DFT results

EuMnO₃ (europium manganese oxide) [Pnma]
functional: HSE06+D3
magnetic moment per atom: 0.40 μB per atom

corundum-type Cr₂O₃
functional: AM05
remark: in its own antiferromagnetic order
magnetic moment per atom: 0.00 μB per atom

C15 NbCo₂ [Fd3̄m]
functional: HSEsol
remark: in its own antiferromagnetic order
magnetic moment per atom: 0.00 μB per atom

ScCo2 [Fd-3m]
functional: r2SCAN meta-GGA
magnetic moment per atom: 0.70 μB per atom

perovskite TbMnO₃
functional: RPBE
remark: in its own antiferromagnetic order; 4f moments left out
magnetic moment per atom: 0.00 μB per atom

Mn₂ZnAs₂ (manganese zinc arsenide) [P3̄m1]
functional: HSE06 hybrid DFT
remark: in its own antiferromagnetic order
magnetic moment per atom: 0.00 μB per atom

garnet-type Co₃Al₂Si₃O₁₂
functional: r²SCAN+D4
remark: in its own antiferromagnetic order
magnetic moment per atom: 0.00 μB per atom

magnetite (Fe₃O₄)
functional: AM05
magnetic moment per atom: 0.57 μB per atom
observed: saturation moment per atom 0.57 μB (magnetite, approximate value)

VOCl [Pmmn]
functional: r²SCAN+U+rVV10
remark: in its own antiferromagnetic order
magnetic moment per atom: 0.00 μB per atom

Heusler Mn2VAl [Fm-3m]
functional: r2SCAN meta-GGA
magnetic moment per atom: 1.05 μB per atom
observed: saturation moment per atom 0.4575 μB (polycrystal, 5 K, SQUID VSM magnetisation)

hcp Er
functional: DFT (PBEsol)
remark: 4f moments left out
magnetic moment per atom: 0.00 μB per atom
observed: saturation moment per atom 9.1 μB

YNi2B2C [I4/mmm]
functional: HSE06+D3
magnetic moment per atom: 0.00 μB per atom